formula; space group; system; experiment; theory; remark; highest optical phonon frequency at Γ [1/cm]
In1 O3 Sc1; P6_3/mmc, no. 194; same cell size and shape as InGaO3; -; GGA-PBEsol; without LO-TO splitting; 738
Fe1 N2 V1; P-4m2, no. 115; -; -; MACE-MPA-0 (machine-learned potential); without LO-TO splitting; 405
LiCl (lithium chloride); P6_3mc, no. 186; -; LiCl (Fm-3m): highest zone-centre phonon 201 cm⁻¹ (film, far-infrared transmission); GGA-PBEsol; without LO-TO splitting; 373
Au3 Cs1 O2; P-3m1, no. 164; -; -; PBEsol+U; "doubtful: it relaxed to a cell whose proportions differ from the given one's by over 8%; without LO-TO splitting"; 525
Cl6 Pb1 Sn1 Zn1; P312, no. 149; -; -; GGA-PBEsol; without LO-TO splitting; 261
As1 Ga1 P1 Tl1; Pmm2, no. 25; (001) plane strained biaxially by -0.75%; -; GGA-PBEsol; without LO-TO splitting; 316
Al3 As2 Sb1; I-4m2, no. 119; (001) plane strained biaxially by -2%; -; r²SCAN; without LO-TO splitting; 387
Al1 Ga2 N3; I-4m2, no. 119; shear strain of +1.5% between the [100] and [001] directions; -; GGA-PBEsol; without LO-TO splitting; 733
ordered ZnSe0.5S0.5; P-4m2, no. 115; (001) plane strained biaxially by +2%; -; SCAN; "doubtful; without LO-TO splitting"; 277
orthorhombic tridymite (silica); C222_1, no. 20; uniaxial strain ε = -2.4% along [100]; unstrained SiO2 (rutile (stishovite), P42/mnm): highest zone-centre phonon 967 cm⁻¹ (Raman scattering); GGA-PBE; without LO-TO splitting; 1219
SrGa2 (strontium digallide); P6/mmm, no. 191; -; -; PET-OMAD-S (machine-learned potential); without LO-TO splitting; 223
Pb3 Se1 Te4 Zn2; C2/m, no. 12; -; -; PET-MAD-S 1.6 (machine-learned potential); without LO-TO splitting; 211